Calculated properties

trigonal BePO3F (P3m1, No. 156) was studied in DFT (r2SCAN), where its formation energy equals -2.74 eV per atom.
Within DFT (PBEsol), PaOs2IrB2 (Cmmm) is found to have a density of 17.40 g/cm³ and a states at Fermi level of 0.59 per eV per atom.
Within DFT (r2SCAN), cubic LiLu (Pm-3m, No. 221) is found to have a formation energy of 0.20 eV per atom.
monoclinic BeBrF (C2/c, No. 15) was studied in r2SCAN+rVV10, where its density equals 2.93 g/cm³ and its cohesive energy equals 4.39 eV/atom.
trigonal NiMnO2(OH)2 (P-3m1, No. 164) was studied in r2SCAN+rVV10, where its volume equals 8.8 Å³ per atom.
LiMg4B3N6 (Im-3m) was studied in DFT (r2SCAN), where its formation energy equals -0.91 eV per atom.
Within r2SCAN+rVV10, tetragonal MgZnS2 (I-42d, No. 122) is found to have a volume of 20.9 Å³ per atom.
Within r2SCAN+rVV10, RuICl7 (C2) is found to have a formation energy of -0.58 eV per atom.
monoclinic VOF2·H2O (Cm, No. 8) was studied in r2SCAN+rVV10, where its largest atomic moment equals 0.72 μB, its magnetisation equals 0.00 T and its lead of parallel spins over the best other order equals -30 meV per magnetic atom.
Within hybrid DFT (HSE06), α-tin(II) selenide (Pnma, No. 62) is found to have a calculated band gap of 1.19 eV. In experiments on it, the band gap is 0.96 eV (orthorhombic alpha-SnSe, single crystal, 300 K).
Within r2SCAN+U+rVV10, RbNiWCl6 (Pmma) is found to have a magnetic moment of 0.00 μB per atom.
Within DFT (r2SCAN), monoclinic AgHgSBr (P2/m, No. 10) is found to have a formation energy of -0.39 eV per atom.